## YTaO4 [No. 4]
MACE-MPA-0 (machine-learned potential) results
remark: without LO-TO splitting
highest zone-center phonon: 761 cm-1
observed: YTaO4 (C2/c): highest zone-centre phonon = 825 cm⁻¹ (powder, Raman at room temperature)

## Mg2Zn3S4Se [No. 160]
PET-MAD-S 1.6+D3(BJ) (machine-learned potential) results
remark: without LO-TO splitting
highest zone-center phonon: 413 cm-1

## Bi2Te3, sheet
GGA-PBE results
remark: without LO-TO splitting
highest zone-center phonon: 142 cm-1

## SiGe [No. 166]
Tersoff (force field) results
remark: without LO-TO splitting
highest zone-center phonon: 506 cm-1
observed: Si0.5Ge0.5 (diamond-type random alloy, Fd-3m): highest zone-centre phonon = 490 cm⁻¹ (film, 300 K, Raman scattering)

## CsCl-type ScCd
r²SCAN results
remark: without LO-TO splitting
highest zone-center phonon: 175 cm-1

## B2NP [No. 160], -2.4% biaxial (0001) strain at constant perpendicular cell length
GFN1-xTB (tight binding) results
remark: without LO-TO splitting
highest zone-center phonon: 997 cm-1

## CsCuO2 [Cmcm], -1.5% biaxial strain in the (001) plane
GGA-PBEsol results
remark: without LO-TO splitting
highest zone-center phonon: 659 cm-1

## Mg4ReGa [No. 216]
MACE-MPA-0 (machine-learned potential) results
remark: without LO-TO splitting
highest zone-center phonon: 495 cm-1

## NiAuSi4 [No. 123]
GGA-PBEsol results
remark: without LO-TO splitting
highest zone-center phonon: 350 cm-1

## BaSnZr2O6 [No. 121]
GGA-PBEsol results
remark: without LO-TO splitting
highest zone-center phonon: 777 cm-1

## GeSi3 [No. 160], under 2 GPa
GGA-PBEsol results
remark: without LO-TO splitting
highest zone-center phonon: 503 cm-1
observed: Si0.75Ge0.25 (diamond-type random alloy, Fd-3m): highest zone-centre phonon = 502 cm⁻¹ (film, 300 K, Raman scattering)

## NaNbSe2 [P63/mmc], +1.2% biaxial strain in the (0001) plane
GGA-PBEsol results
remark: without LO-TO splitting
highest zone-center phonon: 310 cm-1

## CdZnSSe [P3m1]
LDA results
remark: without LO-TO splitting
highest zone-center phonon: 284 cm-1

## K4PCl [No. 166]
PET-OMAD-S (machine-learned potential) results
remark: without LO-TO splitting
highest zone-center phonon: 216 cm-1

## antiperovskite Fe3GaN [Pm-3m]
PET-OMat-S (machine-learned potential) results
remark: without LO-TO splitting
highest zone-center phonon: 582 cm-1

## MoS2, sheet, both in-plane lattice constants changed by +2.4%
GGA-PBE results
remark: without LO-TO splitting
highest zone-center phonon: 447 cm-1